GaBNAs (P-6m2), at 1 GPa by PBEsol+D3(BJ) (remark: doubtful: it relaxed to a cell whose proportions differ from the given one's by over 8%) -> mean atomic volume 14.6 Å³/atom
Zn₄MgSeTe₄ (No. 160) by PBEsol (remark: doubtful) -> static k value 10.9
TlNa₂PSe₄ (No. 121), under an applied pressure of 4 GPa by HSE06 -> calculated smallest direct gap 2.802 eV
VTaCN (No. 44) by PBEsol -> resistivity ρ at 300 K 40.6 μΩ-cm
Ga₃InAs₂Sb₂ (No. 160) by HSE06 -> formation energy from the elements -0.27 eV per atom
CuLiH (No. 123) by r2SCAN (remark: doubtful) -> c-axis lattice parameter 4.134 Å
AgH4MoNSe4 (I-4) by rMGGAC -> CBM effective mass 1.49 mₑ
BeZnTe2 (Pmn21) by PBEsol (remark: without LO-TO splitting) -> highest phonon wavenumber at q = 0 (without LO–TO splitting) 488 cm-1
Au₄Ni (No. 87) by PBEsol (remark: doubtful: the average over energy may be far from the value at the Fermi level itself, and can even change the other way) -> near-Fermi-level density of states (DOS, window half-width ≈ 0.4 eV) 0.726 states/eV per atom
Cd₅SeTe₄ (No. 160) by r2SCAN -> mean atomic volume 33.9 Å³/atom
MoTiGe (No. 129) by r2SCAN -> mean atomic volume 15.4 Å³/atom
GaInAg₂Br₄I₄ (No. 1) by r2SCAN+D3(BJ)-ATM -> CBM effective mass 0.53 mₑ
Ru₂Sc₃Si (No. 123) by HSE06 (remark: without LO-TO splitting) -> highest phonon wavenumber at q = 0 (without LO–TO splitting) 345 cm-1
SiC (P3m1) by LDA -> formation energy from the elements -0.27 eV per atom [expt.: SiC (3C, F-43m): formation enthalpy -62.7 kJ/mol, or -0.325 eV/atom (298 K)]
InS (No. 12) by HSE06+D3(BJ) -> highest zone-center phonon frequency of the computed cell 323.1 cm-1
ZnCdSe₂ (No. 160), biaxially strained by +2% in the (0001) plane by PBEsol -> E(ε) − E(0) 5.451 meV/atom, avg. in-plane stress (+ = tension) 1.864 GPa
TaLaSr₂O₆ (No. 12) by PBEsol (remark: without LO-TO splitting) -> highest phonon wavenumber at q = 0 (without LO–TO splitting) 768 cm-1
CuLaO₂ (No. 194), biaxially strained by +1% in the (0001) plane by r2SCAN (remark: without LO-TO splitting) -> highest phonon wavenumber at q = 0 (without LO–TO splitting) 714 cm-1 [expt.: unstrained CuLaO2 (3-layer polytype, R-3m): highest zone-centre phonon 652 cm⁻¹ (powder, Raman)]
K4Ca2Cd2BiSb3 (Fmm2) by PET-MAD-S 1.6 (machine-learned potential) -> shear sound speed (polycrystalline) 1.815 km s⁻¹, elastic Debye temperature θD 183.0 K
Hg₃MgS₄ (No. 215) by PET-MAD-S 1.6 (machine-learned potential) -> lowest Γ-point phonon frequency excluding acoustic modes (imaginary reported as negative) 16.31 cm-1
B20 CoSi (P213), +1.5% uniaxial strain along [111] by MACE-MPA-0 (machine-learned potential) -> mean atomic volume 10.8 Å³/atom
Zn₄OS₃ (No. 31) by r2SCAN (remark: without LO-TO splitting) -> highest phonon wavenumber at q = 0 (without LO–TO splitting) 455 cm-1
HfAu4 (I4/m) by PBEsol -> near-Fermi-level density of states (DOS, window half-width ≈ 0.2 eV) 0.283 states/eV per atom, Hill-averaged shear modulus GH 46.84 GPa, polycrystalline Young's modulus (Hill) 129.1 GPa, elastic constant C11 214.3 GPa, elastic constant C12 149.8 GPa, elastic constant C13 163.6 GPa
Ga₅InP₄As₂ (No. 156), using the InAl₅P₄As₂ cell parameters by PBEsol (remark: without LO-TO splitting) -> highest phonon wavenumber at q = 0 (without LO–TO splitting) 368 cm-1
L21 GaNi₂Ta by PBEsol+DMFT -> maximum dynamically screened moment of a d shell in the paramagnetic state 0.054 μB, maximum equal-time d-shell moment 1.018 μB, ratio of the quasiparticle effective mass to the band mass 1.194
ZnBeBr₄ (No. 23) by r2SCAN+D3(BJ) -> highest zone-center phonon frequency of the computed cell 493.7 cm-1
BiYNa₂Se₄ (No. 10) by r2SCAN -> formation energy from the elements -1.43 eV per atom
In₂Ba₂O₅ (No. 123) by LDA (remark: doubtful: the gap is so narrow that the bands may be inverted) -> CBM effective mass 0.18 mₑ
Hf₃N₄ (No. 12) by PET-OMAD-S (machine-learned potential) (remark: without LO-TO splitting) -> highest phonon wavenumber at q = 0 (without LO–TO splitting) 759 cm-1
Al₉TaTi₂ (No. 69) by LDA (remark: doubtful: it includes the strain energy of another functional's geometry) -> formation energy from the elements -0.40 eV per atom
A15 V3Au (Pm-3n), -2.4% biaxial strain in the (001) plane by PBEsol -> lowest Γ-point phonon frequency excluding acoustic modes (imaginary reported as negative) 64.70 cm-1
InSr₃O (No. 221), biaxially strained by +2% in the (001) plane by SevenNet-l3i5 (machine-learned potential) -> E(ε) − E(0) 4.499 meV/atom, avg. in-plane stress (+ = tension) 1.211 GPa